Calculated properties

Within r2SCAN+rVV10, PdGeTe₄ (P2/m) is found to have a magnetic moment per atom of 0.00 μ_B/atom.

Within r2SCANh, K₂NaGaAs₂ (Ibam) (remark: without LO-TO splitting) is found to have a highest Γ-point phonon frequency of 230 cm⁻¹.

Within PBEsol, on the structure from r2SCAN+U, of the electrons alone, at long wavelengths, MgFeO(BO₃) (Pnma) is found to have a n (PBEsol) of 2.762 and an optical birefringence from the PBEsol functional of 1.041.

Within r2SCAN+rVV10, harmonic, chalcopyrite LiGaTe₂ is found to have a min. cell-doubling phonon freq. (r2SCAN, imaginary as negative) of 31 cm⁻¹, a r2SCAN maximum zone-center phonon frequency without the nonanalytic correction of 324 cm⁻¹, a minimum optical phonon frequency at q = 0 (r2SCAN, imaginary given as negative) of 49 cm⁻¹, a phonon DOS centroid (r2SCAN) of 168 cm⁻¹, a zero-point energy (r2SCAN) of 31.3 meV/atom and an upper-to-lower edge frequency ratio of the lowest phonon band gap (r2SCAN, 1 if no gap) of 1.13. Measurements on it find a highest zone-centre phonon of 340 cm⁻¹ (Raman and infrared spectra).

Within r²SCAN, Sr2MgOsO6 (I4/m) is found to have a largest local moment of 0.91 μB, a spontaneous magnetization of 0.19 T, a spin polarization ratio at the Fermi energy (absolute value) of 100 % and an energy gain of the FM state over the most stable alternative spin configuration of 33 meV per magnetic atom.

half-Heusler NbCoSb (F4̄3m) was studied in GGA-PBEsol, where its ρ equals 8.84 g/cm3, its energy relative to competing phases equals 146 meV/atom and its DOS at EF equals 1.39 per eV per atom. In the lab, it shows a density of 8.844 g/cm³ (half-Heusler, polycrystal, from lattice constant, hot pressed at 900 C, X-ray density).

Sr₂SiS₄ (P2₁/m) was studied in HSE, where its formation energy per atom equals -1.73 eV per atom.

TiMo₃N₄ (Pm3̄m) was studied in r²SCAN, where its largest local moment equals 0.88 μB, its spontaneous magnetization equals 0.08 T, its spin polarization ratio at the Fermi energy (absolute value) equals 4 % and its energy gain of the FM state over the most stable alternative spin configuration equals -35 meV per magnetic atom.

Within HSE, LuTiTaO6 (P21/c) is found to have a magnetic moment per atom of 0.00 μ_B/atom.

Ni₈Ge₂B₃ (Pmmn) was studied in r2SCAN+rVV10, where its avg. imaginary dielectric constant from band-to-band transitions (800–2500 nm) equals 38.0, its volume-normalized absorption cross-section of a small spherical particle in water, averaged over λ = 700–1350 nm equals 4.0 μm² per μm³ and its volume-normalized absorption cross-section of a small spherical particle in water, averaged over λ = 400–700 nm equals 16.1 μm² per μm³.

HfTi2C3 (P-3m1) (no spin) was studied in r²SCAN, where its ρ equals 7.85 g/cm3, its cohesive energy of the solid equals 7.40 eV per atom and its DOS at EF equals 0.125 per eV per atom.

Ga₂SiTe (I4̄2d) was studied in DD-r2SCANH with spin-orbit coupling, where its calculated electronic band gap equals 1.28 eV.

β-GaAlO₃ was studied in DD-RSH-CAM with spin-orbit coupling, where its calculated DD-RSH-CAM minimum direct gap minus fundamental gap equals 0.06 eV.

La₂NiPtO₆ (P2₁/c) was studied in r²SCAN, where its formation energy per atom equals -2.38 eV per atom.

Within r²SCAN, the (0001) surface of HfMn6Sn6 (P6/mmm) is found to have a surface energy of 0.81 J/m².

perovskite CaZrS3 (Pnma) was studied in HSE, where its calculated minimum vertical gap between the valence and conduction bands equals 2.02 eV and its calculated E_gap with SO coupling equals 2.00 eV.

Within r²SCAN, TiW₂O₈ (C2/c) is found to have a phonon thermal conductivity κph in the direction where it is highest, from the Boltzmann equation with r2SCAN at 300 K of 2.69 W/(m·K).

Within r2SCAN+rVV10, AlZr₆N₄ (Cmcm) is found to have a median-to-maximum ratio of the plasma frequencies along the three principal axes of 0.66, an α_sol (flat surface) of 43 %, a luminous transmittance in daylight (10 nm film) of 30 %, a localised surface plasmon Q factor (−ε1/ε2) for 633 nm light of 0.25, a reflectance at 633 nm of 56 % and a difference in reflectivity between polarization directions at a wavelength of 633 nm of 2 points.

Within r²SCAN, YCu₂Sn₂ (P4/nmm) is found to have an average volume per atom of 20.2 Å^3/atom.

Within r²SCAN, Ho₃Cd₈ (R3̄m) (remark: 4f moments left out) is found to have a magnetic moment per atom of 0.00 μ_B/atom.

BaCu2SnS4 (P3121) (temperature: 300) was studied in HSE, where its phonon thermal conductivity in the direction of highest conductivity at 300 K from HSE06 Boltzmann transport calculations equals 1.55 W/(m·K), its average isotopically pure lattice thermal conductivity at 300 K (BTE, HSE06) equals 1.53 W/(m·K), its four-phonon scattering fraction for heat-carrying phonons at 300 K (BTE, HSE06) equals 9.3 %, its HSE06 BTE mean free path Λ50 at 50% thermal conductivity accumulation at 300 K equals 51.4 nm, its a-axis lattice thermal conductivity at 300 K (BTE, HSE06) equals 1.55 W/(m·K) and its HSE06-BTE κl ∥ b at 300 K equals 1.55 W/(m·K).

Ba₇Au₅ (C2/m) was studied in Eliashberg theory (on r2SCAN's linear response, with PBEsol's spin-orbit correction), where its Sommerfeld coefficient γ (r2SCAN, SOC-corrected where applicable) equals 24.18 mJ/(mol K²), its superconducting transition temperature from anisotropic Eliashberg theory in r2SCAN, including any correction for spin-orbit coupling equals 0.0 K, its electron-phonon coupling strength from r²SCAN with any correction for spin-orbit interaction equals 0.38, its superconducting critical temperature Tc (isotropic Migdal–Eliashberg, r2SCAN, with any spin–orbit coupling correction) equals 0.0 K, its product λ⟨ω²⟩ of EPC constant and mean square phonon frequency equals 15.7 meV² and its r2SCAN logarithmically averaged phonon energy ħω_log, with the spin-orbit coupling correction if any equals 5.1 meV.

Within HSE06, on the structure from r2SCAN, Ca3Al3N5 (P-1) is found to have an optical dielectric constant ε∞ calculated with HSE06 of 4.57.

BaAu₂GeSe₄ (C222₁) (carriers: electrons) was studied in HSE06 with spin-orbit coupling where it matters, at 300 K, where its n-type DOS effective mass md* at the HSE06 level equals 0.50 m₀.